1. Hf3ZrBi2P2 (P3m1): PBEsol volume per atom 20.9 Å3/atom
2. tetragonal CrFe3Zr4 (P4/mmm, tetragonal): r2SCAN (remark: doubtful: the cell isn't fully relaxed) volume per atom 16.7 Å3/atom
3. tetragonal O4V2Zn: SevenNet-l3i5 (machine-learned potential) volume per atom 11.2 Å3/atom [measured: O4V2Zn (Fd-3m): volume = 10.62 Å³/atom (diffraction)]
4. tetragonal Cu2Ge12LaSr (I4/mmm, tetragonal): PET-OMAD-S (machine-learned potential) volume per atom 20.0 Å3/atom
5. monoclinic Cu2Ni (C2/m, monoclinic), at 16 GPa: EAM (force field) volume per atom 10.5 Å3/atom
6. L12 Pd3Ti (Pm-3m, cubic), +1.2% biaxial strain in the (111) plane: r2SCAN volume per atom 15.0 Å3/atom [measured: unstrained Pd3Ti (Pm-3m): volume = 13.94 Å³/atom (diffraction)]
7. hexagonal AsKSn (P63mc, hexagonal), +1% biaxial strain in the (10-10) plane: LDA volume per atom 29.8 Å3/atom [measured: unstrained AsKSn (P63mc): volume = 31.21 Å³/atom (diffraction)]
8. hcp Al (P63/mmc, hexagonal), -1.6% uniaxial strain along [0001]: EAM (force field) volume per atom 16.9 Å3/atom [measured: unstrained Al (Fm-3m): volume = 16.41 Å³/atom (diffraction)]
9. tetragonal Ca3O6Sc2 (I4/mmm, tetragonal): PBEsol volume per atom 13.5 Å3/atom
10. WMn2Ge (P4/mmm), +1.5% biaxial strain in the (001) plane: SCAN volume per atom 12.6 Å3/atom
11. NbCoSi (F-43m): LDA volume per atom 14.1 Å3/atom
12. monoclinic NdOSi (C2/m, monoclinic): SevenNet-0 (machine-learned potential) (remark: not the ground state) volume per atom 19.0 Å3/atom
13. BeCaO2 (I-42d): r2SCAN volume per atom 10.2 Å3/atom
14. tetragonal NiRu2Si2 (I4mm, tetragonal): MACE-MPA-0 (machine-learned potential) volume per atom 12.2 Å3/atom
15. tetragonal Ag2O4Sc (I41/a, tetragonal), +1.5% uniaxial strain along [001]: PET-MAD-S 1.6 (machine-learned potential) volume per atom 11.6 Å3/atom
16. rhombohedral perovskite AlLaO3: PBEsol volume per atom 10.8 Å3/atom [measured: volume = 11.05 Å³/atom (diffraction)]
17. rhombohedral Al2S5SeZn3 (R3, rhombohedral), +3% biaxial strain in the (0001) plane: r2SCAN volume per atom 22.1 Å3/atom
18. SrPtZnAs2 (I-4m2): PET-MAD-S 1.6 (machine-learned potential) volume per atom 20.8 Å3/atom
19. rhombohedral Ge2Pd2Si (R3m, rhombohedral): r2SCAN volume per atom 20.7 Å3/atom
20. tetragonal MgPb2SSe2 (I4mm, tetragonal): PET-OMAD-S (machine-learned potential) volume per atom 25.1 Å3/atom
21. monoclinic CdI3 (C2, monoclinic): PBEsol volume per atom 42.8 Å3/atom
22. orthorhombic B4Ni2Ta (Immm, orthorhombic), at 1.5 GPa: PET-MAD-S 1.6 (machine-learned potential) volume per atom 8.4 Å3/atom
23. rhombohedral SSbSc2 (R-3m, rhombohedral): HSE06 volume per atom 21.1 Å3/atom
24. rhombohedral B2CaSe6Y (R-3, rhombohedral): BLYP volume per atom 27.9 Å3/atom
25. cubic Au4CdO8Zn (F-43m, cubic): PBEsol volume per atom 13.5 Å3/atom
26. IrSi (P21/c): BEEF-vdW volume per atom 14.1 Å3/atom [measured: IrSi (Pnma): volume = 13.99 Å³/atom (diffraction)]
27. hexagonal CdCu6In (P-6m2, hexagonal): PBEsol volume per atom 13.5 Å3/atom
28. hexagonal NW (P63mc, hexagonal), +1.6% biaxial strain in the (0001) plane: PET-OMAD-S (machine-learned potential) volume per atom 10.2 Å3/atom [measured: unstrained NW (P-6m2): volume = 10.23 Å³/atom (diffraction)]
29. tetragonal Cd2TiZn (P4/mmm, tetragonal): HSE03 volume per atom 18.3 Å3/atom
30. HfTiNi2Cu2In2 (I-4): r2SCAN volume per atom 15.6 Å3/atom
31. monoclinic C10H8Br2Fe (P21, monoclinic): HSE06+D3(BJ) volume per atom 11.5 Å3/atom [measured: volume = 11.53 Å³/atom (100 K, diffraction)]
32. cubic F3KZn: r2SCAN volume per atom 13.3 Å3/atom [measured: volume = 13.29 Å³/atom (diffraction)]